Computed values

HSE06 + spin-orbit coupling run on Zn4TeSe2S (I-42m, #121), hole carriers finished: thermopower S with 1e+18 carriers/cm³ at 900 K = 669 μV K⁻¹, thermopower S with 1e+19 carriers/cm³ at 900 K = 472 μV K⁻¹, thermopower S with 1e+20 carriers/cm³ at 900 K = 282 μV K⁻¹, thermopower S with 1e+21 carriers/cm³ at 900 K = 125 μV K⁻¹
HSE06 + spin-orbit coupling run on ZrW2O8 (P-3m1), holes finished: thermopower S with 1e+18 carriers/cm³ at 600 K = 846 μV K⁻¹, thermopower S with 1e+19 carriers/cm³ at 600 K = 648 μV K⁻¹, thermopower S with 1e+20 carriers/cm³ at 600 K = 450 μV K⁻¹, thermopower S with 1e+21 carriers/cm³ at 600 K = 252 μV K⁻¹
r2SCAN meta-GGA run on wurtzite ZnSe finished: bandgap at 300 K computed with the r²SCAN functional = 1.74 eV [measured: band gap 2.8 eV (wurtzite, 300 K, direct)]
r2SCAN meta-GGA run on ScPtAl (Pnma) finished: high-frequency edge of the phonon DOS = 342 cm-1, arithmetic mean of the phonon frequencies = 191 cm-1, Debye temperature from the mean phonon frequency = 366 K, largest gap in the phonon spectrum = 40 cm-1, vibrational energy at 0 K = 35.4 meV atom⁻¹, constant-volume specific heat (Cv, 298 K) = 0.258 J/g·K
r2SCAN meta-GGA run on EuPt2 (Fd-3m, #227) finished: magnetization M = 2.34 Bohr magnetons per atom [measured: net moment 2.33 μB/atom (by magnetisation measurements, on a single crystal)]
r2SCAN meta-GGA run on SrZrGe2O7 (C2) (remark: signs depend on the cell's orientation) finished: piezoelectric modulus e34 = -0.78 C/m², piezoelectric modulus e36 = -0.05 C/m²
r2SCAN meta-GGA run on Li2SiF6 (P321, #150) finished: wavenumber of the most intense infrared band = 717 cm-1, IR intensity of the most intense mode = 950 km/mol, summed IR intensity ΣI_IR = 3125 km/mol, highest polar LO phonon frequency = 847 cm-1
r2SCAN meta-GGA run on ordered Zr0.5Ti0.5N (R-3m, #166) finished: average linear coefficient of thermal expansion (CTE) at 100 K = 2.9 ppm/°C, average linear coefficient of thermal expansion (CTE) at 200 K = 5.9 ppm/°C, average linear coefficient of thermal expansion (CTE) at 300 K = 7.4 ppm/°C, average linear coefficient of thermal expansion (CTE) at 400 K = 8.2 ppm/°C, average linear coefficient of thermal expansion (CTE) at 500 K = 8.6 ppm/°C, average linear coefficient of thermal expansion (CTE) at 700 K = 9.1 ppm/°C